We ran MACE-MPA-0 (machine-learned potential) on trigonal TiVCN [P3m1] and found that its E_form is -0.99 eV atom⁻¹.
When NaZnGe [P4/nmm] is calculated with DFT-PBEsol, the E_form is -0.09 eV atom⁻¹.
When chalcopyrite LiGaTe2 [I-42d] is calculated with DFT-r2SCAN (remark: doubtful: it includes the strain energy of another functional's geometry), the E_form is -0.75 eV atom⁻¹.
When orthorhombic Sr2PdS3 [Immm] is calculated with SevenNet-l3i5 (machine-learned potential), the E_form is -1.47 eV atom⁻¹.
When AlB2-type ScB2 [P6/mmm] is calculated with SCAN, the E_form is -0.88 eV atom⁻¹. In the lab, ScB2 (P6/mmm) shows a formation enthalpy of -307 kJ/mol (AlB2 type, solution calorimetry).
When rhombohedral Sr2PBr [R-3m] is calculated with DFT-PBEsol, the E_form is -1.64 eV atom⁻¹.
We ran DFT-PBEsol on rhombohedral ScY2GaN4 [R-3m] and found that its E_form is -1.43 eV atom⁻¹.
When cubic Na5Li3Te4 [P-43m] is calculated with PBEsol+D3(BJ), the E_form is -0.93 eV atom⁻¹.
When tetragonal RhPtNiAl3 [P4mm] is calculated with PET-OMat-S (machine-learned potential), the E_form is -0.88 eV atom⁻¹.
When trigonal Pd2Cd3 [P-3m1] is calculated with DFT (LDA), the E_form is -0.29 eV atom⁻¹.
When rhombohedral Sr2N [R-3m] is calculated with DFT-PBEsol, the E_form is -0.63 eV atom⁻¹.
When cubic YAl2 [Fd-3m] is calculated with DFT (LDA), the E_form is -0.57 eV atom⁻¹. Measurements on YAl2 (Fd-3m) find a formation enthalpy of -0.554 eV per atom (give or take 0.026, at 298 K, by high-temperature Calvet calorimetry).